Measurements on AlP (F-43m) find a bulk modulus of 95 GPa. Calculations on zinc-blende AlP (F-43m) with r2SCAN+D4 yield a bulk modulus B of 93 GPa.
With r2SCAN+rVV10, we obtain for B2NP (P-6m2) (at 6 GPa) an a-axis lattice constant of 2.886 Å, a c-axis length of 6.398 Å, a ρ of 2.396 g/cm³, a mean nearest-neighbour distance of 1.667 Å, a smallest first-neighbour distance of nitrogen of 1.667 Å and a distance from nitrogen to the furthest atom in its first coordination sphere of 1.667 Å.
Calculations on SrBr2 (Fm-3m) (on the lattice of SrCl2) with r2SCAN yield a calculated minimum direct energy gap of 4.742 eV.
With r2SCAN, we obtain for MgTaNbO₆ (magnesium tantalum niobium oxide) (P4̄2₁m) ((100) in-plane biaxial strain of +1.5%) a harmonic average of the effective mass of holes over crystal directions of 2.002 m₀.
With HSE06@PBE, we obtain for LiAgH₂ (lithium silver hydride) (R3̄m) a calculated electronic band gap of 1.35 eV.
With PBE+D3(BJ), we obtain for InGaAsSb (P3m1) (-1.6% biaxial strain in the (10-10) plane) an electronic density of states near the Fermi level (within about 0.2 eV) of 0.089 states/eV per atom.
Measurements on MgSe (zincblende, F-43m) find a band gap of 4.0 eV. With HSE06@PBE, we obtain for B1 magnesium selenide a calculated minimum direct energy gap of 3.605 eV.
Calculations on WMoSi4 (C2/m) (+0.75% biaxial strain in the (001) plane) with PBE yield a cell volume per atom of 13.8 Å3/atom.
Calculations on TiWAl₆ intermetallic (C2/m) with PET-OMat-S (machine-learned potential) yield an E_f of -0.29 eV atom⁻¹.
Experiment gives unstrained Te (P3121) a band gap of 0.33 eV (0 K). With HSE06, we obtain for trigonal tellurium ((0001) in-plane biaxial strain of +2%) (remark: doubtful: the step to a band edge, which was taken from another method's bands, may not hold here) a calculated electronic band gap of 0.42 eV.
Experimentally, CdAg (Pm-3m) has a volume of 18.46 Å³/atom (diffraction). Calculations on beta′-CdAg with SevenNet-0 (machine-learned potential) yield a cell volume per atom of 19.7 Å3/atom.
With LDA (VWN), we obtain for Ru2Co2PdNi3 (Pmm2) an electronic density of states near the Fermi level (within about 0.2 eV) of 1.693 states/eV per atom, a spin polarisation of the electronic states near the Fermi level of -10.35 % and a largest atomic spin magnetic moment of 1.204 Bohr magnetons.
Experimentally, unstrained AgInS2 (chalcopyrite, I-42d) has a band gap of 1.87 eV (300 K). Calculations on chalcopyrite silver indium disulfide ((110) in-plane biaxial strain of -3%) with HSE06@PBE yield a calculated minimum direct energy gap of 1.436 eV.
With rev-vdW-DF2, we obtain for ordered W₀.₅Mo₀.₅O₃ (Pm) ((001) in-plane biaxial strain of -1%) (remark: doubtful) a harmonic average of the effective mass of holes over crystal directions of 1.737 m₀.
With LDA, we obtain for Pt2Co2SiGe3 (Pm) an electronic density of states near the Fermi level (within about 0.2 eV) of 0.223 states/eV per atom.
With r2SCAN, we obtain for ordered Cd₀.₂₅Zn₀.₇₅O (Amm2) a harmonic average of the effective mass of holes over crystal directions of 0.412 m₀.
Calculations on Y₂AlSi₂ (yttrium aluminum silicide) (Immm) ((001) in-plane biaxial strain of +1.5%) with r2SCAN yield a distance from silicon to the furthest atom in its first coordination sphere of 2.667 Å and a strain perpendicular to the (001) plane of -0.832 %.
As measured, FeAs (westerveldite, Pnma) has a formation enthalpy of -43.51 kJ/mol (298.15 K). With PET-OMat-S (machine-learned potential), we obtain for iron monoarsenide (F4̄3m) an E_f of 0.32 eV atom⁻¹.
Calculations on Pb2GaVO6 (P4/mmm) with vdW-DF-cx yield a calculated electronic band gap of 0.00 eV.
Calculations on ordered Sc₀.₇₅Al₀.₂₅N (Pmmm) with MACE-MPA-0 (machine-learned potential) (remark: without LO-TO splitting) yield a top zone-centre optical mode of 649 cm⁻¹.
Calculations on NaLaVO₄ (sodium lanthanum vanadium oxide) (I4mm) (under +1.8% shear between [001] and [100]) with PBE yield a net magnetic moment μ of 0.11 μB/atom.
Calculations on In₆N₅P (Cm) with MACE-MPA-0 (machine-learned potential) yield a cell volume per atom of 17.5 Å3/atom.
Calculations on cubic lanthanum cobaltate (at 10 GPa) with r2SCAN (remark: doubtful) yield a largest atomic spin magnetic moment of 0.001 Bohr magnetons.
With PBEsol, we obtain for NaSb (sodium antimonide) (P6₃/mmc) (starting model isostructural with NiAs) (remark: doubtful) an electronic density of states near the Fermi level (within about 0.2 eV) of 0.482 states/eV per atom and a Fermi velocity averaged over the Fermi surface of 3.474 10⁵ m/s.